First-principles data

According to hybrid DFT (HSE06), BaRu2Sn [R-3m] has a heat of formation of -0.10 eV/atom.

At the hybrid DFT (HSE06) level, CoNb [P4/mmm] shows a calculated VBM–CBM gap of 0.00 eV.

According to DFT-PBEsol, Hf3CN2 [I4/mmm] has an incompressibility of 271 GPa.

At the LAK level, AgCaCoH6 [F-43m] shows a volume of 9.2 A^3/atom.

According to PET-OMat-S (machine-learned potential), orthorhombic ZnAs (pressurized to 12 GPa) has a Tr(κL)/3 at 300 K of 3.260 W/m·K and an isotopically pure lattice thermal conductivity κ_pure at 300 K, averaged over x, y and z of 3.279 W/m·K. As measured, ZnAs (Pbca) at ambient pressure has a thermal conductivity of 2 W/(m K) (295 K, total conductivity measured at 2-400 K).

At the DD-r²SCANH level, Rh2O3(II)-type Ga2O3 (ε_biax = +2% in the (100) plane, all other strains zero) shows a calculated VBM–CBM gap of 4.90 eV. In experiments on unstrained Ga2O3 (β, C2/m), the band gap is 4.8 eV (298 K).

According to SG4, TiVMoRu [F-43m] has a lowest optical-branch frequency at the BZ center (negative for an imaginary mode) of 209.8 cm⁻¹.

At the hybrid DFT (HSE06) level, Li2HgPbTe4 [I-42m] shows a volume of 33.5 A^3/atom.

At the r²SCAN0 level, RbNbO3 [R3m] shows a volume of 13.4 A^3/atom. In experiments on RbNbO3 (P-1), the volume is 17.24 Å³/atom (diffraction).

According to SCAN+rVV10, MgGeO3 [C2/m] has a calculated VBM–CBM gap of 3.41 eV. Experimentally, MgGeO3 (Pbca) has an optical gap of 5.68 eV (polycrystal, 295 K, diffuse reflectance).

According to DFT-PBEsol, Si2CGe [Pmm2] (uniaxial [010] strain of -2.25%) (remark: doubtful) has an electrical resistivity at 300 K of 68.2 μΩ-cm.

According to DFT-PBEsol, BaSrMgSb2 [Cmc21] has a heat of formation of -0.98 eV/atom.

According to DFT (r2SCAN), KS [P63/mmc] has an a-axis length of 5.067 Å, a lattice constant c of 10.82 Å, a density of 1.964 g/cc, an average nearest-neighbor distance of 2.689 Å and an average distance between each S atom and its closest neighbour of 2.145 Å. When KS (Na2O2 type, P-62m) is measured, the density is 1.89 g/cm³ (sample heated to 320 C under N2).

At the GFN1-xTB (tight binding) level, SnGe7Si4 [P1] (under biaxial strain of +0.8% in the (001) plane) shows an E_strain of 1.400 meV per atom and a direction-averaged in-plane stress σip (positive for tension) of 1.157 GPa.

According to DFT-PBEsol, GaAl2As3 [Imm2] (pressurized to 2 GPa) has a lowest optical-branch frequency at the BZ center (negative for an imaginary mode) of 77.66 cm⁻¹, a Tr(κL)/3 at 300 K of 41.09 W/m·K and an isotopically pure lattice thermal conductivity κ_pure at 300 K, averaged over x, y and z of 41.48 W/m·K.

According to PBEsol+D3(BJ), BeCd3Se4 [P-43m] has a volume of 24.1 A^3/atom.

According to DFT (LDA), Al6P5As [P-4m2] has a calculated VBM–CBM gap of 1.33 eV.

According to DFT (r2SCAN), Zn3PCl2I [Pm] has a volume of 26.0 A^3/atom.

According to DFT (r2SCAN), WRh3 [P63/mmc] has a lowest optical-branch frequency at the BZ center (negative for an imaginary mode) of 103.8 cm⁻¹.

According to r²SCAN+SOC, Al2In2PAsSb2 [Cm] has an enthalpy of mixing ΔH_mix from the Cm end members In4PAsSb2 and Al4PAsSb2 of 11.38 meV per atom.

According to DFT (r2SCAN), CaVB4 [P6/mmm] has a c-axis resistivity–mean free path product of 19.45 10⁻¹⁶ Ω m².

According to PET-MAD-S 1.6 (machine-learned potential), W3VCN [Imm2] (remark: without LO-TO splitting) has a highest phonon wavenumber at q = 0 (without LO–TO splitting) of 729 cm⁻¹.

At the HISS level, AgH [P63/mmc] shows a calculated VBM–CBM gap of 0.00 eV.

According to rVV10, ordered WTe1.25Se0.75 [Cm] has a heat of formation of -0.14 eV/atom.

According to PET-MAD-S 1.6 (machine-learned potential), Ge5Pb3C6 [Cm] (remark: doubtful: the cell is unstable against strain in DFT) has an incompressibility of 61 GPa.

At the r²SCAN+rVV10 level, MgGeTe2 [P63mc] shows a volume of 31.8 A^3/atom.

At the r²SCAN+D3(BJ) level, In3AlP2As2 [Amm2] (uniaxial [001] strain of +1%) shows a volume of 25.3 A^3/atom.

At the DFT (r2SCAN) level, GaAlAs2 [P21/m] (on the lattice of GaAlP2) shows an average nearest-neighbor distance of 2.373 Å and an avg. NN distance at the As site (4 neighbors) of 2.374 Å.

According to DFT (r2SCAN), AuSbSn [F-43m] has an average Fermi velocity of 6.583 10⁵ m/s, a shear modulus (VRH average) of 7.17 GPa, an E_VRH of 20.85 GPa, an elastic tensor component C11 of 103.0 GPa, an elastic tensor component C12 of 60.13 GPa and an elastic tensor component C44 of 2.70 GPa.

According to DFT (r2SCAN), Mg2PbSiSb4 [I-4] (+1.6% biaxial strain in the (001) plane) has a lowest optical-branch frequency at the BZ center (negative for an imaginary mode) of 44.29 cm⁻¹.

At the DFT-PBEsol level, Zr4NiGa [I422] shows a volume of 18.7 A^3/atom.

At the DFT (r2SCAN) level, LuNbO4 [C2/m] (remark: without LO-TO splitting) shows a highest phonon wavenumber at q = 0 (without LO–TO splitting) of 859 cm⁻¹.